Simulation summary

compound  space group  system  theory  atomic volume [Å^3/atom]  experiment
β-cristobalite aluminum phosphate  F4̄3m  -  PBEsol  18.0  AlPO4 (P3121): volume 12.86 Å³/atom (diffraction)
PbMg4SeTe4  I4/mmm  at 6 GPa  r2SCAN  24.5  -